TlRh2SbO6 in R-3 | r²SCAN+rVV10 | modulus of rigidity (G): 32 GPa | elastic modulus: 83.5 GPa
Ca2Pd6Cd11 in R-3m | DFT-r2SCAN | net magnetization: 0.0 μ_B/atom
elpasolite Rb<sub>2</sub>KScF<sub>6</sub> | DFT-HSE06 | V/N: 19 Å³/atom [experiment: volume = 18.34 Å³/atom (300 K, diffraction)]
Mn<sub>2</sub>Br<sub>3</sub>Cl in P2<sub>1</sub>, #4 | r²SCAN+U+rVV10 | largest atom-resolved magnetic moment: 4.49 μ_B | magnetisation μ<sub>0M</sub>: 0.00 T | magnetic energy difference ΔE = E<sub>other</sub> − E<sub>FM</sub> (lowest-energy other order): -29 meV per magnetic atom
LuZn<sub>3</sub>N<sub>3</sub> in P6<sub>3</sub>/mmc, #194 | DFT-HSE06 | V/N: 12 Å³/atom
YCu<sub>2</sub> in Imma, #74, (011) surface plane | DFT-r2SCAN | work function: 3.0 eV
CrMn<sub>3</sub>Sb<sub>4</sub> in P2/m, #10 | DFT-r2SCAN | ρ: 6.72 g/cm³ | E<sub>compound</sub> − E<sub>competing</sub> phases: 3 meV atom⁻¹ | cohesive energy E<sub>c</sub>: 3.13 eV per atom | electronic density of states at the Fermi level N(E<sub>F</sub>): 0.38 per eV per atom
Li<sub>5</sub>Fe<sub>2</sub>O<sub>7</sub> in P-1, #2 | r²SCAN+U | ρ: 3.68 g/cm³ | E<sub>compound</sub> − E<sub>competing</sub> phases: 7 meV atom⁻¹
benitoite-type BaTiSi<sub>3</sub>O<sub>9</sub> | DFT-r2SCAN | computed minimum direct energy gap: 3.71 eV
LiMnTiBr<sub>6</sub> in P312, #149 | r²SCAN+U+rVV10 | computed energy gap: 1.6 eV
Cd<sub>2</sub>SnGeAs<sub>4</sub> in I-4, #82 | DFT-HSE06 | computed minimum direct energy gap: 0.41 eV
BaMg<sub>2</sub>Ge<sub>2</sub> in I4/mmm, #139 | DFT-PBE | ρ: 4.36 g/cm³ | E<sub>compound</sub> − E<sub>competing</sub> phases: -14 meV atom⁻¹ | cohesive energy E<sub>c</sub>: 2.95 eV per atom | electronic density of states at the Fermi level N(E<sub>F</sub>): 0.29 per eV per atom
Li<sub>7</sub>VF<sub>9</sub> in Cm, #8 | r²SCAN+U | formation enthalpy: -3.1 eV per atom
MnAgF3 in R-3, start: HSE06 | G0W0 from HSE06 | bandgap from single-shot GW on top of HSE06: 4.65 eV | minimum direct quasiparticle gap within a single spin channel (G_0W_0, HSE06 starting point): 4.65 eV | energy separation between spin-up and spin-down conduction band minima from one-shot GW on HSE06: 0.29 eV | VBM spin splitting (G0W0, HSE06 starting point): 1.15 eV
BaSrWO<sub>5</sub> in P2<sub>1</sub>/m, #11 | DFT-r2SCAN | modulus of rigidity (G): 22.9 GPa | elastic modulus: 59 GPa
Rb<sub>5</sub>Te<sub>3</sub> in I4/m, #87 | r²SCAN+rVV10 | ρ: 4.03 g/cm³ | E<sub>compound</sub> − E<sub>competing</sub> phases: -19 meV atom⁻¹ | cohesive energy E<sub>c</sub>: 2.63 eV per atom
CaCr<sub>2</sub>O<sub>4</sub> in P2<sub>1</sub>/m, #11 | r²SCAN+U | V/N: 12 Å³/atom [experiment: CaCr2O4 (Pmmn): volume = 11.79 Å³/atom (diffraction)]
LiSn in R-3, #148, ion: Li, by: vacancy | the learned potential PET-MAD (on structures that it relaxed and DFT didn't) | Li vacancy migration barrier from a machine-learned potential: 0.38 eV | ML-potential V_Li diffusion barrier E<sub>mig</sub> for transport in all three directions: 0.52 eV
Li2Mn2GaTe5 in P1 | DFT-r2SCAN | computed energy gap: 0.0 eV
Sr<sub>2</sub>FeH<sub>5</sub> in I4/mmm, #139 | DFT-r2SCAN | computed energy gap: 0.0 eV
orthorhombic SrHfO<sub>3</sub> in Pnma, #62 | DFT-HSE06 | computed minimum direct energy gap: 5.85 eV [experiment: SrHfO3 (Pnma): band gap = 6.1 eV (film, spectroscopic ellipsometry)]
Cs<sub>2</sub>CrF<sub>4</sub> in Cmce, #64 | r²SCAN+U | V/N: 20 Å³/atom
Ba4CaHgBi4 in I222 | DFT-PBEsol | net magnetization: 0.0 μ_B/atom
BaAl4Se7 in Pc | r²SCANh | net magnetization: 0.0 μ_B/atom